Calculated properties

DFT (r2SCAN) predicts that hexagonal beryllium nitride has a crystal density of 2.688 g/cm³, an average nearest-neighbor distance of 1.686 angstrom, a lattice constant a of 2.840 angstrom, a c lattice constant of 9.741 angstrom and an avg. 1NN shell distance (Be site) of 1.738 angstrom. As measured, it has a density of 2.71 g/cm³ (β, hexagonal, theoretical density) and a = 2.841, c = 9.693 Å (hexagonal high-temperature form).
DFT (PBEsol) gives orthorhombic CuMn3Ni4 (Fmm2) (remark: doubtful) a VRH Poisson's ratio of 0.286, a speed of sound (longitudinal, polycrystalline) of 5.579 km/s, a polycrystalline shear wave velocity of 3.057 km/s and a Debye temperature ΘD from the average sound velocity of 456.1 K.
DFT (r2SCAN) predicts that tetragonal PdCoNbSi2 (I-4m2) has a magnetization M of 0.2 μB per atom.
DFT (r2SCAN) predicts that TiTa2C3 (C2/m) has a mean atomic volume of 11 Å^3/atom.
SCAN gives Ti2RuZn (P4/mmm) (-2% uniaxial strain along [001]) a calculated energy band gap of 0.0 eV.
r²SCAN+D3(BJ)-ATM predicts that Ga2ScAsS3 (Cm) has a mean atomic volume of 24 Å^3/atom.
DFT (r2SCAN) predicts that orthorhombic Al2Ga2As3P (Fmm2) has a mean atomic volume of 22 Å^3/atom.
MACE-MPA-0 (machine-learned potential) predicts that monoclinic Al6AgCuNi4 (C2/m) has an incompressibility of 145 GPa.
SCAN+rVV10 predicts that cubic PdLaP (F-43m) has a mean atomic volume of 23 Å^3/atom.
DFT (PBEsol) gives orthorhombic Zn2Mg2STe3 (Pmm2) a mean atomic volume of 28 Å^3/atom.
hybrid DFT (HSE06) predicts that monoclinic InBiS3 (P2_1/m) (ε_biax = +1.6% in the (010) plane) has a calculated energy band gap of 2.1 eV. As measured, InBiS3 (Pnma) has a band gap of 1.3 eV (film, 500 nm, optical absorption).
spline MEAM (force field) predicts that β-tungsten (ε_biax = +0.75% in the (001) plane) has a lowest Γ-point phonon frequency excluding acoustic modes (imaginary reported as negative) of 59.51 cm⁻¹.
rSCAN predicts that hexagonal TiNb4CN4 (P-6m2) has a calculated energy band gap of 0.0 eV.
DFT (PBEsol) predicts that tetragonal Ni5TiSb (P4/mmm) has a mean atomic volume of 13 Å^3/atom.
SevenNet-l3i5 (machine-learned potential) gives rhombohedral copper(I) hexafluoroantimonate (CuSbF6) (R-3) an E_f of -2.1 eV per atom.
PET-OMat-S (machine-learned potential) gives MgCu2SnSe4 (P-42m) an E_f of -0.5 eV per atom.